DFT results

Formula, Space group, System, Theory, Remark, Result, experiment
RhAuSnBi3, Cm, -, DFT-r2SCAN, -, net magnetic moment 0.0 μB per atom, -
ScNiSn, P-62m, -, DFT-r2SCAN, -, volume 18 Å³ per atom, ScNiSn (Pnma): volume 18.03 Å³/atom (diffraction)
BaTiWO6, P312, -, DFT-r2SCAN, -, density 5.78 g/cm³; cohesive energy 6.52 eV/atom, -
TlCuCl2F, Cmme, -, r2SCAN+rVV10, -, net magnetic moment 0.0 μB per atom, -
Ba2LuTaO6, Fm-3m, -, "HSE06, on the structure from r2SCAN, of the electrons alone, at long wavelengths", -, refractive index in HSE06 2.026; birefringence in HSE06 0.000, -
CrO(OH), Pna21, -, r2SCAN+U, the magnetic order is undecided, largest atomic moment 2.46 μB; magnetisation 1.12 T; lead of parallel spins over the best other order 0.0 meV per magnetic atom, -
SrCa2Zr2O7, Cmc21, compare: mixture, LDA against the same mixture, -, energy in LDA above the mixture of its competing phases 31 meV per atom, -
ZrNbI5, P1, -, r2SCAN+D4, -, net magnetic moment 0.0 μB per atom, -
LiReO4, I-4, -, optB86b-vdW, -, density 3.47 g/cm³; energy above competing phases 45 meV/atom, LiReO4 (phase not stated): density 4.61 g/cm³
calcite-type TmBO3, -, -, DFT-PBE, 4f moments left out, net magnetic moment 0.0 μB per atom, -
InCrO3, R-3, -, r2SCAN+U, the magnetic order is undecided, net magnetic moment 0.6 μB per atom, -
HfZrIr6, P4/mmm, -, DFT-r2SCAN, -, density 19.19 g/cm³; energy above competing phases 1 meV/atom; cohesive energy 7.67 eV/atom; states at Fermi level 0.66 per eV per atom, -
Na2CuAlP2, Ibam, -, DFT-PBEsol, -, "mean linear thermal expansion at 300 K in the full quasi-harmonic approximation by PBEsol 24.7 10⁻⁶/K; share of the other modes' expansion at 300 K that stiffening modes cancel, by PBEsol 0.0 %", -
CoRuBe6, P4/mmm, -, DFT-r2SCAN, -, net magnetic moment 0.0 μB per atom, -
Ba2RuO3(BO3), P4bm, -, DFT-r2SCAN, -, density 6.04 g/cm³; energy above competing phases 33 meV/atom; cohesive energy 5.74 eV/atom, -
NiAuBi2, P-3m1, -, DFT-r2SCAN, -, net magnetic moment 0.0 μB per atom, -